Ni [Fm-3m]
functional: PET-OMat-S (machine-learned potential)
bulk modulus: 207 GPa
lab value: bulk modulus 186 GPa (fcc)

CoMnP2 [No. 31]
functional: PET-OMat-S (machine-learned potential)
volume: 11.5 Å³ per atom

LaSi2Zn3 [No. 191]
functional: WC
density of states within about 0.4 eV of the Fermi level: 0.464 states/eV per atom

BiIO [No. 62]
functional: GGA-PBEsol
mean electron effective mass: 0.45 electron masses

C2SiTi [No. 156]
functional: GGA-PBE
lattice constant a: 3.212 Å
lattice constant c: 10.60 Å
density: 3.506 g/cm³
mean distance to the nearest neighbour: 1.942 Å
shortest distance between two atoms: 1.873 Å

CuScAsCl [R3m]
functional: DFT-LDA
formation energy: -0.75 eV per atom

Pb2Cd3HgSe2Te4 [Cm]
functional: PET-MAD-S 1.6 (machine-learned potential)
volume: 33.6 Å³ per atom

AlAsInP [No. 156]
functional: GGA-PBEsol
lattice constant a: 4.063 Å
lattice constant c: 6.720 Å

CSc2Se(11-20) [No. 160], thickness t = 5.7 Å
functional: r²SCAN
ionization potential: 3.69 eV

Ir(001), thickness t = 5.8 Å
functional: GGA-PBEsol
mean distance to the nearest neighbour: 2.648 Å
distance between the film's outermost nuclei: 3.659 Å
shortest distance between two atoms: 2.648 Å

Heusler LuCu2In [Fm-3m], (110) surface, 9.1 Å film
functional: GGA-PBEsol
density of states within about 0.2 eV of the Fermi level: 0.501 states/eV per atom

Al5InN6 [No. 10], neutral Al monovacancy (V_Al) (site 2 of 3), 24 atoms per supercell
functional: GGA-PBEsol
remark: doubtful: the moment doesn't fit the electron count, so bands are partly filled on this k-mesh
theoretical widest gap near the Fermi level: 2.955 eV
theoretical gap between filled and empty levels: 0.000 eV

HfSi4Ti(110) [No. 22], thickness t = 8.5 Å
functional: GGA-PBE
density of states within about 0.2 eV of the Fermi level: 0.632 states/eV per atom

Mg3CdS4 [R3m], Cu substituting for Cd, under -1.5% of biaxial strain in the (111) plane, 1 in 4
functional: GGA-PBEsol
lattice constant a: 7.929 Å
lattice constant c: 9.883 Å
mean distance from the doped site to its 4 nearest neighbours: 2.298 Å
change in volume per atom: -1.070 %

aktashite (As4Cu6Hg3S12), P substitutional on S (P_S) (site 4 of 4), 1/12 substitution
functional: r²SCAN
remark: doubtful: it includes the strain energy of another functional's geometry
substitution energy: 0.85 eV

InSb(110), thickness t = 13.7 Å
functional: DFT-LDA
mean distance to the nearest neighbour: 2.788 Å
distance between the film's outermost nuclei: 12.02 Å
shortest distance between two atoms: 2.775 Å

rock salt InP(110), thickness t = 3.9 Å
functional: GGA-PBE
work function: 4.66 eV
lab value: InP (F-43m): work function 4.65 eV ((110) face)

MoPt2-type Ni2V(100), thickness t = 3.7 Å
functional: MEAM (force field)
surface energy: 2.38 J/m²

chalcopyrite AgGaSe2(110), thickness t = 4.3 Å
functional: HSE06@PBE
theoretical smallest direct gap: 3.298 eV
lab value: bulk AgGaSe2 (chalcopyrite, I-42d): band gap 1.8 eV (298 K)

4H-SnS2 [P63mc], sheet, 1 layer
functional: TPSS
theoretical smallest direct gap: 1.943 eV
lab value: bulk SnS2 (CdI2 type, P-3m1): smallest direct gap 2.88 eV (single crystal, forbidden direct transitions, optical absorption)

Cd3STe2 [I-4m2], (100) surface, 6.8 Å film
functional: PET-MAD-S 1.6 (machine-learned potential)
surface energy: 0.34 J/m²

Li2Si3Zn(11-20) [No. 156], thickness t = 8.1 Å
functional: GGA-PBE
work function: 4.07 eV

wurtzite BP(10-10), thickness t = 11.1 Å
functional: GGA-PBE
surface energy: 1.47 J/m²

millerite (NiS), (11-20) surface, thickness t = 14.1 Å
functional: GGA-PBEsol
work function: 5.26 eV

As4CdMgSi2 [No. 82]
functional: r2SCAN+D3(BJ)
mean electron effective mass: 0.23 electron masses

BiSbTe4 [C2/m], (010) surface, 6.9 Å film
functional: r²SCAN
density of states within about 0.2 eV of the Fermi level: 0.517 states/eV per atom

O4SiTi [No. 5], B substitutional on Si (B_Si), 1/6 substitution
functional: r2SCANh
theoretical widest gap near the Fermi level: 4.287 eV
theoretical gap between filled and empty levels: 0.613 eV
net spin moment of the cell: 1 μB
largest spin moment on one atom: 0.237 μB

C3Ta2Ti [No. 12], Ge substitutional on C (Ge_C) (next to 6 Ta), biaxial ε∥ = -0.75% in (11-20) ({110} in cubic indices), 1/12 substitution
functional: GGA-PBE
substitution energy: 4.83 eV

GeSc2Te4(100) [No. 119], thickness t = 8.7 Å
functional: GGA-PBE
remark: doubtful: it includes the strain energy of another functional's geometry
surface energy: 0.24 J/m²

Na2TaNbO6 [P4/m]
functional: MACE-MPA-0 (machine-learned potential)
formation energy: -2.69 eV per atom

GeNiPtSi(010) [No. 26], thickness t = 6.0 Å
functional: r²SCAN
density of states at the Fermi level: 0.494 states/eV per atom

Ta2O5 [Pmmn], (010) surface, 6.6 Å film
functional: revPBE
remark: doubtful: it includes the strain energy of another functional's geometry
surface energy: 0.54 J/m²